Computed values

manganese molybdenum nitride (MnMoN2) (P-6m2), +2% biaxial strain in (11-20), no Poisson relaxation by PBEsol → computed energy band gap 0.0 eV
NbMn2Al (Fm-3m), no spin by r2SCAN+rVV10 (remark: doubtful: it includes the strain energy of another functional's geometry) → energy difference ΔE with respect to the ferromagnetically initialised state 350.7 meV per Mn atom
CrTiCN (Cm), at 4.5 GPa by PBE → density of electronic states g(E) within roughly 0.4 eV on either side of the Fermi level 0.360 states/eV per atom, maximum atom-resolved spin moment 1.516 Bohr magnetons
In5GaN6 (P3m1) by HSE06 → computed energy band gap 0.9 eV
Zn2As3I (C2/c) by HSE06@PBE → computed energy band gap 1.6 eV
tin ruthenium arsenide (SnRuAs2) (R3m), under an applied pressure of 1 GPa by PBEsol → computed energy band gap 0.0 eV
S (Pmma) by PET-OMAD-S (machine-learned potential) (remark: doubtful: it relaxed to a cell whose proportions differ from the given one's by over 8%) → atomic volume 20 Å³ per atom [measured: S (Fddd): volume 25.78 Å³/atom (diffraction)]
strontium hafnium titanium oxide (Sr2HfTiO6) (P4/mmm), +1% axial strain in the [100] direction by GLLB-SC → me* 0.94 m₀
CsMnI3 (P63/mmc) by PET-OMat-S (machine-learned potential) → E_form -1.1 eV atom⁻¹
chromium iron germanide (Cr3Fe3Ge2) (Amm2), +3% [100]/[010] shear strain by PBEsol → magnetic moment 0.8 μB/atom
lanthanum aluminum nickel oxide (La2AlNiO6) (P4/mmm), (001)-plane biaxial strain: +1% by SevenNet-0 (machine-learned potential) → strain energy 2.077 meV/atom, ⟨σ∥⟩ (tension positive) 2.874 GPa
SD-Li2PNO2, (010)-plane biaxial strain: +3% by PBE → mean high-frequency relative permittivity 2.962, mean long-wavelength refractive index 1.721
zirconium tungsten vanadium silicide (ZrW2VSi4) (Pmm2), under an applied pressure of 4 GPa by PET-OMat-S (machine-learned potential) → atomic volume 15 Å³ per atom
chromium manganese antimonide (Cr2MnSb3) (P-3m1), (0001)-plane biaxial strain: +0.5% by r²SCAN → computed energy band gap 0.0 eV
Al4PAs2Sb (Pmm2), +0.5% axial strain in the [001] direction by HSE06@PBE → computed energy band gap 1.5 eV
shandite Ni3Pb2S2, (0001)-plane biaxial strain: -1% by vdW-DF2 → strain energy 1.176 meV/atom, ⟨σ∥⟩ (tension positive) -0.961 GPa
InGaAsSb (P3m1), -0.8% biaxial strain in the (10-10) plane by LDA → c 7.005 Å, crystal density 5.794 g cm⁻³, mean nearest-neighbour distance 2.569 Å, min. In–1NN distance 2.590 Å, distance from In to its farthest first-shell neighbor 2.696 Å, ε⊥ (normal to the (10-10) plane) 0.686 %
In2AlP2As (Cm) by PET-MAD-S 1.6+D3(BJ) (machine-learned potential) → bulk elastic modulus 68 GPa
barium strontium hafnium oxide (BaSrHf2O6) (Fm-3m) by PBEsol → computed direct gap Eg,dir 3.650 eV
B2 NiAl, (001)-plane biaxial strain: +1.5% by EAM (force field) → atomic volume 11 Å³ per atom [measured: unstrained NiAl (Pm-3m): volume 11.96 Å³/atom (diffraction)]
TlO4Cl (F-43m), +1.5% biaxial strain in the (110) plane by PBE (remark: doubtful) → me* 0.79 m₀
NiAs-type MoN (P63/mmc), +6.75% shear strain between [11-20] and [0001] by PBEsol → density of electronic states g(E) within roughly 0.2 eV on either side of the Fermi level 0.481 states/eV per atom, average Fermi velocity 6.593 10⁵ m/s, strain energy 41.23 meV/atom, shearing stress 19.68 GPa
SnOS (P4/nmm), on the lattice of MoOS by LDA → density of electronic states g(E) within roughly 0.2 eV on either side of the Fermi level 0.407 states/eV per atom
Co-Fe compound CoFe2 (Fmmm) by PBEsol → magnetic moment 2.3 μB/atom
gold oxide (Au2O3) (Fdd2), +2.4% axial strain in the [001] direction by PBEsol → atomic volume 13 Å³ per atom [measured: unstrained Au2O3 (Fdd2): volume 12.95 Å³/atom (diffraction)]
Cs2O6BrCl (Cm) by PBEsol → me* 1.02 m₀
tetragonal HfO2, (001)-plane biaxial strain: +2% by PBE → ε⊥ (normal to the (001) plane) -0.717 %
RbLiTa2O6 (Amm2), -3% biaxial strain in the (001) plane, other dimensions held by PBE → strain energy 33.02 meV/atom, ⟨σ∥⟩ (tension positive) -14.03 GPa
gold indium sulfide (AuInS3) (C2/c) by PBEsol → atomic volume 21 Å³ per atom
strontium lanthanum mercury selenide (SrLa4HgSe8) (I-4) by PET-MAD-S 1.6 (machine-learned potential) (remark: without LO-TO splitting) → maximum zone-center phonon frequency (no LO-TO splitting) 170 1/cm
zirconium nitride (Zr3N4) (I-43d) by LDA → computed energy band gap 1.4 eV [measured: Zr3N4 (phase not stated): band gap 2.2 eV (approximate value)]
indium scandium nitride (InScN2) (P3m1) by PET-OMAD-S (machine-learned potential) → lowest zone-center optical phonon frequency (negative if imaginary) 115.3 1/cm